First-principles data

LiSc (P4/mmm, tetragonal) by PBEsol -> mean atomic volume 21.4 Å³ per atom
alpha-quartz SiO2 by PBE -> mean atomic volume 13.4 Å³ per atom [observed: volume = 12.58 Å³/atom (diffraction)]
Sc2TaNbO8 (Immm) by PBE -> calculated energy band gap 2.33 eV
phenacite-type Ge3N4 (0001) surface, 7.8 Å film by WC -> calculated minimum direct energy gap 0.677 eV
Bi4SSeTe4 (C2/m, monoclinic), two-dimensional crystal, 2 layers by r2SCAN+rVV10 -> calculated energy band gap 0.73 eV
RuIr (10-10) surface (P-3m1, trigonal), 4.7 Å film by PBEsol -> work function φ 5.30 eV
BAl2As2Sb (Imm2, orthorhombic) by HSE06@PBE -> calculated energy band gap 1.43 eV
Sc3InN4 (Fmmm, orthorhombic), O substituting for N (site 2 of 3), 1 in 16 by SevenNet-l3i5 (machine-learned potential) -> energy of substitution -2.84 eV
CrGe2Se3 (Immm, orthorhombic) by PET-OMat-S (machine-learned potential) -> mean atomic volume 21.6 Å³ per atom
MoIr (11-20) surface (P-6m2, hexagonal), 8.2 Å film by PET-OMAD-S (machine-learned potential) -> specific surface energy 3.07 J/m^2
AlInGa4N6 (Cm, monoclinic) by PBE -> mean atomic volume 12.2 Å³ per atom
Si3CGe2 (100) surface (Imm2, orthorhombic), 7.2 Å film by MS2 -> electron affinity χ 4.74 eV
paratellurite (TeO2) by rSCAN -> calculated largest gap near EF 3.366 eV, calculated energy of the lowest unoccupied state relative to the highest occupied state 3.366 eV [observed: band gap = 3.58 eV (powder, 295 K, diffuse reflectance)]
LiAlO2 (P41212, tetragonal), neutral Li-site vacancy, 32-atom cell, from the pure elements by MACE-MPA-0 (machine-learned potential) -> ΔEf 3.92 eV
Mo, film with its surfaces parallel to the (111) planes, about 10 Å thick, with W for the outermost Mo by PBEsol -> calculated energy band gap 0.00 eV
Ga3AlAs4 (P3m1), (11-20) surface, 4.0 Å film by WC -> electron affinity χ 3.66 eV
NaLiAg2Cl4 (Pmm2, orthorhombic) by PBEsol -> crystallographic density Dx 4.049 g cm⁻³, average nearest-neighbor distance 2.670 Å, a-axis length 3.856 Å, cell length b 5.394 Å, unit cell dimension c 7.639 Å, average bond length from Na to its 6 closest atoms 2.724 Å
MgZnO2 (P3m1, trigonal) by PBEsol -> mean atomic volume 11.8 Å³ per atom
Si3C2Ge (100) surface (C2, monoclinic), 15.2 Å film by LDA -> electron affinity χ 4.94 eV
SnGe4STe4 (Cm, monoclinic), neutral Te-site vacancy (site 4 of 4), 30-atom cell, from the pure elements by r2SCAN -> ΔEf 2.50 eV
W2Mo (I4/mmm, tetragonal) by PBEsol -> a-axis length 3.145 Å, unit cell dimension c 9.438 Å, crystallographic density Dx 16.50 g cm⁻³, average nearest-neighbor distance 2.723 Å, shortest interatomic distance 2.723 Å
Co3NiSi8 (Cmmm, orthorhombic), neutral Co-site vacancy (site 1 of 2), 24-atom cell by PBE -> average outward displacement of the defect's nearest neighbors -0.036 Å, maximum host-atom displacement Δr_max 0.080 Å
IrCoSi2 (P21, monoclinic) by PET-OMat-S (machine-learned potential) -> mean atomic volume 12.3 Å³ per atom
rhodochrosite (MnCO3) by r2SCAN+rVV10 -> highest spin magnetic moment among all atomic sites 4.256 μB [observed: ordered moment = 5 μB (calcite, for Mn)]
cubic ZrN by PBE -> electronic density of states near the Fermi level (within about 0.2 eV) 0.337 states/eV per atom, mean carrier speed at the Fermi energy 10.11 10⁵ m/s
SnHfGe2 (R3m), (11-20) surface, 13.0 Å film by PBE (remark: doubtful: the cells may differ in a second way, such as a distortion that only some of them made, so their differences needn't come from the stated change) -> specific surface energy -0.60 J/m^2
zinc-blende AlP by LDA -> ε∞ (isotropic average) 8.368, static refractive index n(0) averaged over directions 2.893, extraordinary minus ordinary refractive index 0.000 [observed: electronic permittivity = 7.54, refractive index = 2.97 (at the band gap energy)]
CsCl-type ScRh (110) surface, 11.3 Å film by SCAN -> work function φ 4.06 eV
TaMoS4 (Pmmn, orthorhombic), two-dimensional crystal, 1 layer by PBE -> electronic density of states near the Fermi level (within about 0.2 eV) 0.419 states/eV per atom
AlBN2, (11-20) film, about 7 Å thick ({110} on the underlying cubic axes), with Sb for the outermost Al by LDA -> VBM depth below vacuum 4.95 eV
Pb5Se4Te (R-3m, rhombohedral) by PET-OMat-S (machine-learned potential) -> Voigt–Reuss–Hill shear modulus 21.76 GPa, isotropic Young's modulus in the Voigt–Reuss–Hill (VRH) scheme 55.92 GPa, elastic modulus C11 71.36 GPa, elastic modulus C12 24.70 GPa, elastic modulus C13 34.69 GPa, elastic modulus C33 59.19 GPa
Ti2Co4AgAl (Cmmm, orthorhombic) by PET-OMat-S (machine-learned potential) -> enthalpy of formation -0.30 eV per atom